| crystal | space group | theory | result | experimental value |
|---|---|---|---|---|
| VMnCsO4 | R-3m | the learned potential PET-OMATPES, at its own relaxed structure and not DFT's | volume after relaxation with a machine learning potential 19.64 Å3/atom; formation energy from a machine learning potential at its own optimized geometries -2.384 eV per atom; machine-learned force field energy above the hull of competing phases at MLFF-optimised geometries -20 meV atom⁻¹ | - |
| CdHgK2P2 | Ibam | r2SCAN+rVV10 | gravimetric O2 uptake in the first step 1.1 % | - |
| ZrSiO4 | R-3m | HSE06 | computed Eg (direct) 6.30 eV | - |
| CdNi4Mn7F24 | Cmm2 | r2SCAN+U | crystal density 4.33 g/cm³; energy relative to competing phases 9 meV atom⁻¹ | - |
| BeNiW2Si2 | Cmcm | r2SCAN | modulus of elasticity in shear 161.1 GPa; Young's modulus of elasticity 403 GPa | - |
| Ti3Al | Fm-3m | r2SCAN | formation energy -0.23 eV per atom | Ti3Al (P63/mmc): formation enthalpy -100 kJ/mol |
| FeBrCl2 | C2/m | r2SCAN+U | crystal density 3.29 g/cm³; energy relative to competing phases -1 meV atom⁻¹ | - |
| H4POCl | P1 | r2SCAN+D4 | formation energy -0.59 eV per atom | - |
| Cu2Ni3La | P6/mmm | r2SCAN | formation energy -0.22 eV per atom | formation enthalpy -128.3 kJ/mol (298 K) |
| Zr2Li4Br9Cl3 | P1 | HSE06 | computed energy band gap 3.95 eV | - |
| PtSi2 | Pa-3 | PBE | total magnetic moment per atom 0.00 μB per atom | - |
| NdSbO4 | P2_1/c | r2SCAN | modulus of elasticity in shear 37.7 GPa; Young's modulus of elasticity 105 GPa | - |
| AlYF6 | R-3 | r2SCAN0 | computed energy band gap 11.15 eV | - |
| Be2FeP2O8 | C2 | r2SCAN+U | formation energy -2.58 eV per atom | - |
| Fe3O5 | C2/c | r2SCAN | formation energy -1.54 eV per atom | - |
| TlHgMg2 | P6_3/mmc | r2SCAN | formation energy -0.11 eV per atom | - |
| SnCdP2 chalcopyrite | - | r2SCANh | total magnetic moment per atom 0.00 μB per atom | - |
| La4Ba3O9 | R3 | r2SCAN | formation energy -3.31 eV per atom | - |
| GaFe3H | Pm-3m | r2SCAN | total magnetic moment per atom 1.50 μB per atom | - |
| Mn5Cs3O12 | P1 | r2SCAN+U | formation energy -1.81 eV per atom | - |
| Zn2CaBaSi2 | P-6m2 | r2SCAN | mean atomic volume 23.9 Å3/atom | - |
| AuSeCl | P2_1/m | HSE06+D3 | computed energy band gap 1.49 eV | - |
| Tl3RbS4 | P4/mcc | r2SCAN+rVV10 | incompressibility 30 GPa | - |
| AlInHgTe4 | I-4 | HSE06 | computed Eg (direct) 1.76 eV; crystal density 5.90 g/cm³; energy relative to competing phases -2 meV atom⁻¹ | - |
| OsVF6 | R-3 | r2SCAN+U | formation energy -2.34 eV per atom | - |
| ZnCu4La | P-6m2 | r2SCAN | crystal density 7.92 g/cm³; cohesive energy 3.67 eV per atom; N(EF) 0.637 per eV per atom | - |
| H5O4P | P1 | r2SCAN+rVV10 | crystal density 1.76 g/cm³; energy relative to competing phases 31 meV atom⁻¹; cohesive energy 3.95 eV per atom | - |
| Fe6BeAs | Fm-3m | r2SCAN | total magnetic moment per atom 1.93 μB per atom | - |
| ScCuSe2 | P3m1 | r2SCAN | crystal density 5.29 g/cm³; energy relative to competing phases 12 meV atom⁻¹; cohesive energy 4.53 eV per atom | ScCuSe2 (trigonal, P-3): density 5.39 g/cm³ (X-ray) |
| TiKI3 | Cmcm | PBE | mean atomic volume 39.0 Å3/atom | - |
| C14 Be2Fe | - | r2SCAN | maximum magnetic moment on an individual atom 2.39 Bohr magnetons; saturation magnetisation μ_0M_s 0.96 T; spin polarization ratio at the Fermi energy (absolute value) 2 %; energy advantage of parallel spin alignment over the best alternative arrangement 122 meV per magnetic atom | net moment 0.647 μB/atom (at 5 K, by magnetisation measurements) |
| Cr2K3O4F4 | C2 | r2SCAN+U | total magnetic moment per atom 0.23 μB per atom | - |